DFT results

rev-vdW-DF2 run on cinnabar (mercuric sulfide) finished: volume = 24.3 Å³ per atom [measured: volume 23.55 Å³/atom (diffraction)]
rVV10 run on SrHfPd2Al (I-4m2) finished: volume = 22.4 Å³ per atom
HSE06 run on Mo₅W₃ (No. 69) finished: volume = 15.6 Å³ per atom
B1WC run on Ga₄B₂As₃Sb₃ (No. 156) finished: volume = 22.1 Å³ per atom
PET-MAD-S 1.6 (machine-learned potential) run on molybdenum(VI) oxide (No. 173) finished: volume = 12.2 Å³ per atom [measured: MoO3 (Pnma): volume 12.68 Å³/atom (diffraction)]
r2SCAN run on W₃Ta (No. 71), (001) in-plane biaxial strain of -2% finished: volume = 16.0 Å³ per atom
HSE06 run on Rb2Ga2SiGe (P-6m2), +3% biaxial strain in the (0001) plane finished: volume = 31.6 Å³ per atom
r²SCAN+D3(BJ) run on GaInSTe (No. 1) finished: volume = 28.1 Å³ per atom
MACE-MPA-0+D3(BJ) (machine-learned potential) run on Zn₃CdMgO₅ (No. 160) finished: volume = 12.9 Å³ per atom
mBEEF run on RuTa₃ (No. 123) finished: volume = 16.3 Å³ per atom
r²SCAN+SOC run on Y4Ru3Pd (P4/mmm) finished: volume = 19.9 Å³ per atom
PBEsol run on InScN₂ (No. 59), -2% uniaxial deformation along [001] finished: volume = 11.8 Å³ per atom
BEEF-vdW run on Zn₃CaSr₂Ba₆ (No. 35) finished: volume = 45.4 Å³ per atom
r²SCAN+D3(BJ) run on WTiV₂S₈ (No. 25) finished: volume = 17.9 Å³ per atom
HISS run on Hg₂Mg₂S₃Se (No. 160), (112̄0) in-plane biaxial strain of -1% finished: volume = 24.5 Å³ per atom
HSE06 run on Ni₇Mn (No. 225) finished: volume = 11.3 Å³ per atom
HISS run on tricobalt nitride (No. 182), (112̄0) in-plane biaxial strain of -1.5% (remark: doubtful: the cell isn't fully relaxed) finished: volume = 11.6 Å³ per atom
HSE06 run on Al₃Pt₂W₂Ti (No. 99) finished: volume = 15.1 Å³ per atom
HSE06 run on Nb2CrFe (Fm-3m) finished: volume = 14.2 Å³ per atom
OFR2 run on CdCN2 (R-3m) finished: volume = 13.2 Å³ per atom [measured: volume 13.10 Å³/atom (diffraction)]
PET-OMat-S+D3(BJ) (machine-learned potential) run on MgCdSSe (No. 160), (0001) in-plane biaxial strain of -1.5% finished: volume = 25.0 Å³ per atom
r²SCAN-L run on Rh₂NbTi₅ (No. 115) finished: volume = 16.0 Å³ per atom
LDA run on InSr₂NaI₂Br₄ (No. 1), under 0.5 GPa pressure finished: volume = 34.8 Å³ per atom
PBE0 run on monoclinic Cu₂SiS₃ finished: volume = 17.8 Å³ per atom
PBEsol run on Al₄NbTi₃ (No. 6) finished: volume = 16.0 Å³ per atom
PET-OMAD-S (machine-learned potential) run on V₂TaN₃ (No. 157) finished: volume = 11.2 Å³ per atom
LDA run on ZnMgLi₂Sb₂ (No. 115) finished: volume = 21.5 Å³ per atom
MACE-MPA-0+D3(BJ) (machine-learned potential) run on Al₄In₄NAs₇ (No. 160), under 1 GPa pressure finished: volume = 23.4 Å³ per atom
LDA run on KIrS2 (R3m) finished: volume = 19.1 Å³ per atom
optB88-vdW run on HfSnSi₂O₇ (No. 5) finished: volume = 12.9 Å³ per atom
PET-OMAD-S (machine-learned potential) run on Ti4GaSn (P-6m2) finished: volume = 16.7 Å³ per atom
HSE06 run on Gd₃As₂Bi (No. 164) finished: volume = 27.6 Å³ per atom